| Formula | Space group | Case | Method | Mean atomic volume [A^3/atom] | measured |
|---|---|---|---|---|---|
| Sc5In2N7 | I4/mmm | +0.75% uniaxial strain along [001] | PET-OMat-S (machine-learned potential) | 12.0 | - |
| HgBiS2 | No. 156 | - | rev-vdW-DF2 | 31.3 | - |
| SiGe7 | Pmm2 | - | CHGNet 0.3.0 (machine-learned potential) | 23.4 | - |
| La2LuAlO6 | C2/m | +0.8% uniaxial strain along [001] | PBE+D3 | 12.9 | - |
| α-cristobalite GeO2 | No. 92 | -1.2% (001) biaxial strain | PBE+D3(BJ) | 14.4 | unstrained GeO2 (P42/mnm): volume 9.26 Å³/atom (diffraction) |
| Mo6SnS8 | R-3 | - | SevenNet-0 (machine-learned potential) | 19.0 | volume 18.54 Å³/atom (diffraction) |
| Zn4Se3Te | No. 8 | +1% axial strain in the [010] direction | GGA-PBE | 25.1 | - |
| NbIr | No. 51 | - | GGA-PBEsol | 15.6 | NbIr (P4/mmm): volume 15.65 Å³/atom (diffraction) |
| Ti2CO | No. 187 | - | SevenNet-0 (machine-learned potential) | 10.1 | - |
| In2ScAlO4 | No. 164 | - | GGA-PBE | 13.5 | - |
| Ti2Nb3VN6 | Cm | - | PET-OMat-S (machine-learned potential) | 10.3 | - |
| GeSi2O6 | No. 21 | 12 GPa | rigid-ion Morse (force field) | 13.7 | - |
| ReWS4 | No. 164 | - | PBE+D3(BJ) | 17.2 | - |
| AlAs | - | -1.2% axial strain in the [001] direction | SCAN | 22.7 | unstrained AlAs (F-43m): volume 22.67 Å³/atom (diffraction) |
| TaWCu6 | No. 123 | - | GGA-PBEsol | 13.1 | - |
| Ti3MoN2 | No. 21 | - | GGA-PBE | 12.6 | - |
| RuCoCu4Al6 | No. 10 | 4.5 GPa | PW91 | 13.6 | - |
| InGaAlAs3 | No. 8 | - | GGA-PBEsol | 24.4 | - |
| rock-salt TiC | - | +3% (111) biaxial strain | r2SCAN meta-GGA | 10.6 | unstrained TiC (Fm-3m): volume 10.13 Å³/atom (diffraction) |
| Cd3Ga2Ge3C2 | P-6m2 | at 3 GPa | PET-OMat-S (machine-learned potential) | 18.8 | - |
| CdMnTi2O6 | No. 146 | -0.75% (0001) biaxial strain | GGA-PBE | 11.4 | - |
| Ti2BiAlO6 | No. 123 | 2.5 GPa | GGA-PBEsol | 11.6 | - |
| tetragonal PbTiO3 | P4mm | - | CHGNet 0.3.0 (machine-learned potential) | 14.5 | volume 12.62 Å³/atom (298 K, diffraction) |
| CaY2CrO6 | R-3 | - | revPBE | 13.2 | - |
| NbMoN2 | P-3m1 | +2% biaxial strain in the (0001) plane | PET-MAD-S 1.6 (machine-learned potential) | 10.7 | - |
| NaLaZr2O6 | No. 44 | - | r2SCAN meta-GGA | 13.5 | - |
| Ti2TaNb3N6 | Cm | -2.4% biaxial strain in the (100) plane | GGA-PBE | 10.0 | - |
| CdZnS2 | No. 156 | -2.4% (10-10) biaxial strain | Stillinger-Weber (force field) | 21.5 | - |
| AlTaO4 | No. 36 | - | r2SCAN meta-GGA | 11.9 | AlTaO4 (C2/m): volume 11.73 Å³/atom (diffraction) |
| Al5GaP6 | P31m | -1.6% biaxial strain in the (0001) plane | GFN1-xTB (tight binding) | 21.1 | - |
| CoPt | Pm-3m | - | GGA-PBEsol | 13.1 | CoPt (P4/mmm): volume 13.34 Å³/atom (diffraction) |
| Cu2Cd2N | No. 123 | 1.5 GPa | GGA-PBE | 15.8 | - |